formula	space group	case	method	remark	result	measured
AuBO₂	R3̄m	-	DFT-PBE	-	Fermi velocity averaged over the Fermi surface 2.759 10⁵ m/s	-
Li3SeS2	P4/mmm	-	DFT-PBE	-	formation energy -0.71 eV atom⁻¹	-
ordered WS₀.₅Se₁.₅	P3m1	-	DFT-HSE06	-	calculated VBM–CBM gap 1.26 eV	-
YNbO₄	P4̄m2	-	DFT (LDA)	doubtful	directionally averaged hole effective mass (harmonic mean) 1.317 m0	-
Li2SeO3	Cc	-	MACE-MPA-0 (machine-learned potential)	-	formation energy -1.66 eV atom⁻¹	Li2SeO3 (phase not stated): formation enthalpy = -1031.8 kJ/mol (298 K, solution calorimetry)
Ta₂TiC₃	P3̄m1	-	DFT-PBE	-	V/N 10.9 Å^3/atom	-
Pb₂Si₃C₃Sn₂	R3m	-	PET-OMat-S (machine-learned potential)	-	V/N 18.6 Å^3/atom	-
Au₃Cu₄	Imm2	(001)-plane biaxial strain: +2%	DFT-PBEsol	-	longest Cu bond length in the first coordination shell 2.831 Å	-
CdGeN2	P3m1	on the lattice of ZnGeN2	DFT-PBE	-	mean nearest-neighbour distance 1.862 Å; average nearest-neighbor distance at the 4-coordinate Cd site 2.090 Å	-
Ga₆AsN₅	P31m	(0001)-plane biaxial strain: +2.4%	DFT-PBEsol	-	V/N 13.3 Å^3/atom	-
Sr₂ZrRuO₆	I4/m	(001)-plane biaxial strain: +2%, cell clamped out of plane	DFT-PBEsol	-	mean nearest-neighbour distance 2.133 Å; shortest center-to-vertex distance in the O coordination polyhedron 1.974 Å; longest O bond length in the first coordination shell 2.097 Å	-
WRuP₂	Pmn2₁	+4.5% shear deformation between [100] and [001]	DFT-PBEsol	-	mean nearest-neighbour distance 2.430 Å; shortest center-to-vertex distance in the W coordination polyhedron 2.438 Å; longest W bond length in the first coordination shell 2.489 Å	-
VPtSSe₃	P3m1	-	DFT-PBE	doubtful: it includes the strain energy of another functional's geometry	formation energy -0.49 eV atom⁻¹	-
Cr3NbN4	P4/mmm	-	DFT-PBEsol	-	DOS within ~0.2 eV of E_F 0.660 states/eV per atom; DOS spin polarization near E_F 44.45 %; largest local magnetic moment (spin contribution) 2.361 μ_B	-
Ge₃Hf₃N₈	R3	-	PET-OMAD-S (machine-learned potential)	-	lowest optical-branch frequency at the BZ center (negative for an imaginary mode) 57.74 1/cm	-
BAlN₂	Cm	-	MACE-MPA-0 (machine-learned potential)	-	V/N 8.2 Å^3/atom	-
KAgBr₂	P3̄m1	-	DFT-PBE	without LO-TO splitting	highest phonon wavenumber at q = 0 (without LO–TO splitting) 138 1/cm	-
double perovskite MgLa₂TiO₆	-	uniaxial [100] strain of +3%, laterally clamped	DFT-HSE06	-	calculated direct gap E_g,dir 4.680 eV	-
HfW₂N₃	P3̄m1	-	DFT-PBE	-	unit cell dimension a 3.079 Å; lattice parameter c 7.844 Å; mass per unit volume 15.17 g/cm3; mean nearest-neighbour distance 2.184 Å; shortest center-to-vertex distance in the W coordination polyhedron 2.160 Å; longest W bond length in the first coordination shell 2.261 Å	-
Ge₅Si₉	Cm	-	GFN1-xTB (tight binding)	-	B_0 79 GPa	-
Sn₂GeGa	Cm	-	PBE+D3	-	speed of sound (shear waves, polycrystal) 1.689 km/s; Debye temperature from elastic constants 196.9 K	-
In3AlP2As2	Cm	-	GW (G₀W₀@PBE)	-	calculated VBM–CBM gap 1.25 eV	-
WSTe	Pm	-	PBE0@PBE	-	calculated direct gap E_g,dir 1.833 eV	-
Ga₆TeSe₂S₃	-	sheet, ε_xx = +1.6%, other strain components zero, x ∥ shortest lattice vector	optB88-vdW	-	calculated direct gap E_g,dir 1.858 eV	-
rutile SnO₂	-	(001)-plane biaxial strain: +1%	MACE-MPA-0 (machine-learned potential)	-	V/N 12.7 Å^3/atom	unstrained SnO2 (P42/mnm): volume = 11.92 Å³/atom (diffraction)
Ga₅AlAs₆	P3m1	[11̄00] axis strained uniaxially by -1.6%	DFT-PBE	-	V/N 23.7 Å^3/atom	-
In₂GeS	R3m	-	DFT (LDA)	-	mass per unit volume 5.149 g/cm3; mean nearest-neighbour distance 2.570 Å; unit cell dimension a 4.301 Å; lattice parameter c 20.19 Å; average nearest-neighbor distance at the 4-coordinate Ge site 2.551 Å	-
HfMoS4	P2/m	-	PBE+D3(BJ)	-	average nearest-neighbor distance at the 6-coordinate Mo site 2.439 Å	-
Ga₅ScN₆	R3	-	DFT-PBEsol	-	V/N 11.8 Å^3/atom	-
PbLaFeTiO6	F-43m	-	DFT-r2SCAN	-	mass per unit volume 7.456 g/cm3; mean nearest-neighbour distance 2.116 Å; unit cell dimension a 7.864 Å; average nearest-neighbor distance at the 12-coordinate Pb site 2.780 Å	-
NbMoS₂Se₂	P6̄m2	(0001)-plane biaxial strain: -1.5%	rev-vdW-DF2	-	unit cell dimension a 3.264 Å; lattice parameter c 12.56 Å; mass per unit volume 5.888 g/cm3; mean nearest-neighbour distance 2.498 Å; shortest center-to-vertex distance in the Nb coordination polyhedron 2.464 Å; longest Nb bond length in the first coordination shell 2.464 Å	-
Li₂TaNbO₆	R3̄	-	DFT-PBE	-	CBM effective mass 0.63 m0	-